| Formula | Space group | System | Method | Remark | Electron effective mass [m₀] | experiment |
|---|---|---|---|---|---|---|
| tetragonal zirconium dioxide | - | +3% uniaxial strain along [110] | mBJ | - | 0.96 | - |
| sodium indate (NaInO$_2$) | R$\bar{3}$m | -0.75% uniaxial strain along [0001] | GGA-PBEsol | - | 0.27 | - |
| zinc silicon nitride (ZnSiN$_2$) | R3m | - | GGA-PBE | - | 0.23 | - |
| BN | F-43m | at 2 GPa | PBE+D3 | - | 0.39 | - |
| YGa$_2$N$_3$ | P3m1 | - | GGA-PBE | - | 0.16 | - |
| BAl$_2$PAs$_2$ | P3m1 | - | GGA-PBEsol | doubtful | 0.14 | - |
| VRb$_3$O$_8$ | I$\bar{4}$2m | - | r²SCAN | - | 3.95 | - |
| AlGaScN$_3$ | P3m1 | on the lattice of ScInAlN3 | GGA-PBEsol | - | 0.46 | - |
| GaBP$_2$ | R3m | - | r²SCAN | - | 0.31 | - |
| ScInN2 | P-4m2 | - | GGA-PBEsol | - | 0.27 | - |
| InScYN$_3$ | P3m1 | - | GGA-PBE | - | 0.47 | - |
| rutile stannic oxide | P4$_2$/mnm | -1% biaxial strain in the (001) plane | GGA-PBEsol | - | 0.18 | unstrained SnO2 (P42/mnm): electron mass = 0.3 m_e (density-of-states) |
| potassium tetrabromoplatinate (K$_2$PtBr$_4$) | P4/mmm | -1% biaxial strain in the (001) plane | GGA-PBEsol | - | 0.65 | - |
| AlYScN$_3$ | P3m1 | - | r2SCAN+rVV10 | - | 0.31 | - |
| aluminum antimonide (AlSb) | - | +0.75% uniaxial strain along [111] | PBE+D3(BJ) | - | 0.33 | unstrained AlSb (zincblende, F-43m): electron mass = 0.39 m_e (X minimum) |
| zinc(II) selenide (ZnSe) | - | +1.5% biaxial strain in the (001) plane | GGA-PBE | - | 0.09 | unstrained ZnSe (F-43m): electron mass = 0.13 m_e |